Calculated properties

Ba2CoZnN [P4/mmm], Fe substituting for Zn, 1 in 6 / DFT (r2SCAN) (remark: doubtful) / lattice constant a 5.818 Å / lattice constant c 3.582 Å / mean distance from the doped site to its 10 nearest neighbours 3.434 Å / change in volume per atom 2.472 %
Sr2AlNbO6 [Fm-3m], Au substituting for Al, 1 in 4 / DFT (r2SCAN) / lattice constant a 7.879 Å / mean distance from the doped site to its 6 nearest neighbours 2.090 Å / change in volume per atom 3.571 %
Mg2PdGa8 [Cmmm] / DFT (PBEsol) / lattice constant a 5.911 Å / lattice constant b 5.941 Å / lattice constant c 11.01 Å
TlSe-type In₀.₅Ga₀.₅Te [#140], point defect Ge_Te, 1 in 16 / DFT (r2SCAN) / lattice constant a 8.382 Å / lattice constant c 6.831 Å / mean distance from the doped site to its 2 nearest neighbours 2.537 Å / change in volume per atom -3.120 %
SrZrO3 [Pnma] / hybrid DFT (HSE06) / lattice constant a 5.826 Å / lattice constant b 8.191 Å / lattice constant c 5.779 Å [lab value: a = 4.1 Å (perovskite, on the paper's own axes)]
MgV₂O₄ [#141], point defect Al_V, 1 in 8 / DFT (r2SCAN) / lattice constant a 5.884 Å / lattice constant c 8.436 Å / mean distance from the doped site to its 6 nearest neighbours 1.923 Å
CsCl-type RuSi [Pm-3m], Pb substituting for Ru, 12.5% Pb / DFT (r2SCAN) / lattice constant a 2.993 Å / mean distance from the doped site to its 8 nearest neighbours 2.721 Å / change in volume per atom 8.530 %
Ta₈Pt [#69], point defect Zr_Ta (next to 8 Ta), 1 in 32 / DFT (r2SCAN) / lattice constant a 4.677 Å / lattice constant b 9.917 Å / lattice constant c 13.72 Å / mean distance from the doped site to its 8 nearest neighbours 2.876 Å / change in volume per atom 0.543 %
CaGe₂O₅ [#2], point defect Mg_Ca, 1 in 4 / hybrid DFT (HSE06) / lattice constant a 5.345 Å / lattice constant b 5.537 Å / lattice constant c 6.897 Å / mean distance from the doped site to its 8 nearest neighbours 2.440 Å / change in volume per atom -2.280 %
CaTaNO₂ [#140] / DFT (r2SCAN) / lattice constant a 5.459 Å / lattice constant c 8.150 Å
ordered RuCl₂.₅I₀.₅ [#38], point defect Sn_Ru, 1 in 8 / r2SCAN+rVV10 / lattice constant a 5.812 Å / lattice constant b 10.73 Å / lattice constant c 6.461 Å / mean distance from the doped site to its 8 nearest neighbours 2.668 Å / change in volume per atom 4.043 %
Y₄Zn₃Sn [#166], point defect Er_Y (next to 1 Sn, 6 Y and 7 Zn), 1 in 16 / DFT (PBEsol) / lattice constant a 5.037 Å / lattice constant c 24.91 Å / mean distance from the doped site to its 14 nearest neighbours 3.263 Å / change in volume per atom 0.006 %
BiSbSeTe₂ [#160] / rev-vdW-DF2 / lattice constant a 4.289 Å / lattice constant c 59.64 Å / density 6.973 g/cm³ / mean distance to the nearest neighbour 3.008 Å / mean spacing of the layers 9.940 Å
chalcopyrite ZnGeP₂ [#122], point defect Rh_Zn, 10% Rh / DFT (r2SCAN) / lattice constant a 5.472 Å / lattice constant c 10.59 Å / mean distance from the doped site to its 4 nearest neighbours 2.268 Å / change in volume per atom -0.348 %
Sr₂MnS₂F₂ [#115] / DFT (PBEsol) / lattice constant a 3.886 Å / lattice constant c 8.627 Å
Ca₂Zn₃ [#127], point defect Na_Ca, 1 in 12 / DFT (PBEsol) / lattice constant a 6.908 Å / lattice constant c 4.638 Å / mean distance from the doped site to its 15 nearest neighbours 3.305 Å / change in volume per atom -1.951 %
TiSi₆C₇ [#44], point defect Ge_C (site 4 of 4), 7.14% Ge / hybrid DFT (HSE06) / lattice constant a 3.127 Å / lattice constant b 22.77 Å / lattice constant c 4.385 Å / mean distance from the doped site to its 4 nearest neighbours 2.326 Å / change in volume per atom 4.618 %
PdF₃ [#167] / DFT (r2SCAN) / lattice constant a 5.044 Å / lattice constant c 14.22 Å [lab value: a = 5.009, c = 14.118 Å (PdF3 type)]
Nb₂Ir₂GaBi [#43], point defect Os_Ir, 1 in 8 / DFT (r2SCAN) / lattice constant a 8.746 Å / lattice constant b 8.742 Å / lattice constant c 12.29 Å / mean distance from the doped site to its 8 nearest neighbours 2.659 Å / change in volume per atom 0.116 %
c-Zr₃N₄ [#220], point defect Co_Zr, 1 in 12 / DFT (r2SCAN) / lattice constant a 6.761 Å / mean distance from the doped site to its 8 nearest neighbours 2.286 Å / change in volume per atom -0.714 %
TaRh4 [I4/mmm] / DFT (r2SCAN) / lattice constant a 2.747 Å / lattice constant c 19.21 Å / density 13.57 g/cm³ / mean distance to the nearest neighbour 2.708 Å / mean distance from Ta to its 12 nearest neighbours 2.759 Å
karrooite (MgTi₂O₅) / hybrid DFT (HSE06) / lattice constant a 3.716 Å / lattice constant b 9.701 Å / lattice constant c 10.00 Å [lab value: a = 3.745, b = 9.749, c = 9.991 Å (powder XRD, on the paper's own axes)]
rutile IrO₂, point defect Co_Ir, 25% Co / DFT (r2SCAN) / lattice constant a 4.442 Å / lattice constant c 3.079 Å / mean distance from the doped site to its 6 nearest neighbours 1.913 Å / change in volume per atom -4.586 %
Pb2Ti3O8 [P-1], Ga substituting for Pb, 1 in 4 / hybrid DFT (HSE06) / lattice constant a 5.164 Å / lattice constant b 5.937 Å / lattice constant c 6.874 Å / mean distance from the doped site to its 3 nearest neighbours 1.843 Å / change in volume per atom -1.657 %